Hg5SSe2Te2 in R3m, rhombohedral
functional: PBEsol
ΔH_f: -0.16 eV per atom

PbMg2SeTe2 in Imm2, orthorhombic
functional: PBEsol
atomic volume: 34.8 A^3/atom

Pb2SnTiO6 in R3m
functional: MACE-MPA-0 (machine-learned potential)
atomic volume: 13.5 A^3/atom

Cd3ZnS4 in P-43m, cubic, (001)-plane biaxial strain: -0.5%
functional: PBEsol
lowest zone-center optical phonon frequency (negative if imaginary): 52.80 cm^-1

FeSi-type osmium monosilicide
functional: HSE06@PBE
computed energy gap: 0.98 eV
observed: band gap = 0.34 eV (direct)

Fe4WTeO12 in Cmmm, orthorhombic, in the unit cell of Fe4TeSeO12
functional: HSEsol
largest local spin magnetic moment μ_spin: 0.875 μB

HfPtS4 in P2/m, monoclinic, (100)-plane biaxial strain: -2.4%
functional: PBE
computed energy gap: 0.59 eV

Zn6SeTe5 in P3m1, trigonal
functional: vdW-DF-cx
average electron effective mass: 0.12 m0

Pb2HfTiO6 in P4mm, tetragonal
functional: PBEsol
remark: doubtful
average electron effective mass: 0.87 m0

coloradoite (mercury telluride), at 3 GPa
functional: PBE+D3
remark: without LO-TO splitting
highest Γ-point phonon frequency: 127 cm^-1
observed: HgTe (zinc blende, F-43m): highest zone-centre phonon = 116 cm⁻¹ (film, 1.5 K, resonant Raman scattering)

NbSeI2, two-dimensional crystal, strained -1.2% along both in-plane axes
functional: PBEsol
strain-induced change in total energy: 2.885 meV atom⁻¹
mean normal membrane stress (tension positive): -0.752 N/m

Y2GaAlO6 in P-6m2, hexagonal
functional: PBEsol
compression modulus: 179 GPa

copper(II) selenide (CuSe) in Pmmn, orthorhombic
functional: LDA
density of states N(E) averaged over approximately E_F ± 0.2 eV: 0.459 states/eV per atom
⟨v_F⟩: 5.248 10⁵ m/s

alpha-PbO2-type tin dioxide
functional: PBEsol
average electron effective mass: 0.17 m0
observed: SnO2 (P42/mnm): electron mass = 0.3 m_e (density-of-states)

InGaSeTe, two-dimensional crystal
functional: rSCAN
remark: doubtful
valence band maximum below the vacuum level: 5.34 eV

Sn5Ge2Si5 in P3m1, trigonal
functional: LDA
ΔH_f: 0.16 eV per atom

InGaO3 in Cm
functional: LDA
directionally averaged hole effective mass (harmonic mean): 1.820 m0

WMoRu6 in P-6m2, hexagonal, uniaxial strain ε = -0.75% along [1-100]
functional: PBE
density of states N(E) averaged over approximately E_F ± 0.2 eV: 1.041 states/eV per atom
strain-induced change in total energy: 1.156 meV atom⁻¹
tension-positive uniaxial stress: -3.349 GPa

KLiTe in P4/nmm, tetragonal, (001)-plane biaxial strain: -1.5%
functional: LDA
average electron effective mass: 0.23 m0

pyrite-type magnesium ditelluride, (111)-plane biaxial strain: -0.75%
functional: PET-OMat-S+D3(BJ) (machine-learned potential)
remark: without LO-TO splitting
highest Γ-point phonon frequency: 239 cm^-1

body-centered cubic ruthenium
functional: EAM (force field)
atomic volume: 13.4 A^3/atom
observed: Ru (P63/mmc): volume = 13.55 Å³/atom (diffraction)

Sr3CdF8 in Pm-3m
functional: PET-MAD-S 1.6 (machine-learned potential)
atomic volume: 15.4 A^3/atom

TaMo2ReS8 in Pmm2, orthorhombic, (010) in-plane biaxial strain of -1.5%, no out-of-plane cell relaxation
functional: vdW-DF-C09
computed energy gap: 0.64 eV

Al2PSb in R3m, rhombohedral
functional: PBEsol
lattice constant a: 4.106 Å
cell parameter along the c axis: 20.24 Å
calculated density: 3.485 g/cm^3
mean nearest-neighbour (NN) spacing: 2.450 Å
shortest bond length from P to its first coordination sphere: 2.372 Å
first-shell P bond distance (max.): 2.464 Å

B20 RuGe
functional: PBEsol
atomic volume: 14.1 A^3/atom

Li2ZnSnS4 in I-42m, tetragonal, uniaxial ε_[100] = +1.5%, ε_⊥ = 0
functional: r2SCAN
computed minimum direct band gap: 2.233 eV
observed: unstrained Li2ZnSnS4 (Pc): band gap = 2.87 eV (powder, diffuse reflectance)

PbSbO3 in Fm-3m, cubic
functional: r2SCAN
remark: doubtful: it includes the strain energy of another functional's geometry
ΔH_f: -1.33 eV per atom

FeB-type hafnium monosilicide
functional: PET-OMAD-S (machine-learned potential)
atomic volume: 16.7 A^3/atom
observed: volume = 16.97 Å³/atom (diffraction)

SrMnBi2 in I-4m2, +0.75% uniaxial strain along [110]
functional: PBE
net spin moment: 0.00 Bohr magnetons per atom

niobium phosphide (NbP) in I4_1md, tetragonal, (110)-plane biaxial strain: +1.5%
functional: PBE
strain-induced change in total energy: 8.813 meV atom⁻¹
mean in-plane stress σ_∥ (positive = tensile): 5.987 GPa

Sr2In2SnPb in P3m1
functional: PBEsol
density of states N(E) averaged over approximately E_F ± 0.2 eV: 0.307 states/eV per atom

niobium-germanium (Nb3Ge) in Pm-3m, cubic
functional: r2SCAN
density of states N(E) averaged over approximately E_F ± 0.2 eV: 0.856 states/eV per atom